DFT results

Crystal  Space group  measured  Theory  Remark  Result
CuAu2O4  I41/a  -  DFT-HSE06  -  calculated smallest direct gap 2.68 eV; theoretical density 7.94 g cm⁻³; energy relative to competing phases 74 meV/atom
rhombohedral NaScS2  No. 166  -  DFT-HSE06  -  calculated smallest direct gap 3.68 eV
rhombohedral CdIn2TiO6  No. 146  -  DFT-HSE06  -  calculated smallest direct gap 3.84 eV
PbCdTe2  I-42d  -  DFT-HSE06  -  calculated smallest direct gap 2.05 eV; calculated band gap in the presence of spin-orbit coupling 1.32 eV
kesterite CuZn2InS4  -  -  DFT-HSE06  -  calculated smallest direct gap 2.02 eV; theoretical density 4.38 g cm⁻³; energy relative to competing phases 2 meV/atom
ZnIn2SnP4  I-4  -  r2SCAN+rVV10  -  calculated smallest direct gap 1.10 eV
rhombohedral Sr4Ga8Ge15  No. 146  -  DFT-HSE06  -  calculated smallest direct gap 0.83 eV
tetragonal K3CoO4  No. 121  -  r2SCAN+U  -  calculated smallest direct gap 1.36 eV
orthorhombic silver thiophosphate  No. 31  band gap 2.43 eV (powder, diffuse reflectance)  DFT-HSE06  -  calculated smallest direct gap 2.24 eV
monoclinic SrLu3AlSiO9  No. 14  -  DFT-HSE06  -  calculated smallest direct gap 5.97 eV
trigonal ordered AgMg2.5Cd1.5I6Br3  No. 150  -  r2SCAN+rVV10  -  calculated smallest direct gap 2.66 eV
monoclinic PdAsP  No. 9  -  DFT-HSE06  -  calculated smallest direct gap 1.24 eV
tetragonal RbBa2Zr2N4F  No. 139  -  DFT-r2SCAN  -  calculated smallest direct gap 1.57 eV
trigonal ZnHfN2  No. 156  -  DFT-HSE06  -  calculated smallest direct gap 3.69 eV; theoretical density 9.33 g cm⁻³; energy relative to competing phases -45 meV/atom
rhombohedral GeBO3  No. 148  -  DFT-HSE06  -  calculated smallest direct gap 5.42 eV; calculated band gap in the presence of spin-orbit coupling 4.88 eV; theoretical density 4.39 g cm⁻³; energy relative to competing phases 140 meV/atom
monoclinic TlPbTiTaS6  No. 11  -  DFT-HSE06  -  calculated smallest direct gap 1.01 eV
LiBeP  R3m  -  DFT-r2SCAN  -  calculated smallest direct gap 2.69 eV
tetragonal Mg2CuAgSb2  No. 120  -  DFT-HSE06  -  calculated smallest direct gap 0.62 eV
monoclinic GeN2S2O8F6  No. 14  -  DFT-HSE06  -  calculated smallest direct gap 3.80 eV
triclinic Rb9In4As7  No. 2  -  DFT-r2SCAN  -  calculated smallest direct gap 0.68 eV
orthorhombic Li3AgH4  No. 31  -  HSE06+D3  -  calculated smallest direct gap 3.59 eV; theoretical density 2.98 g cm⁻³; energy relative to competing phases 83 meV/atom
tetragonal Tm2CdO2Cl4  No. 115  -  DFT-HSE06  4f levels left out  calculated smallest direct gap 4.51 eV
ZnGeN2  P-4m2  ZnGeN2 (Pna21): band gap 3.2 eV (powder, diffuse reflectance at room temperature), band gap 3.4 eV (photoluminescence)  DFT-HSE06  -  calculated smallest direct gap 2.50 eV; calculated band gap in the presence of spin-orbit coupling 2.50 eV
sphalerite zinc selenide  -  band gap 2.8 eV (0 K)  DFT-HSE06  -  calculated smallest direct gap 2.42 eV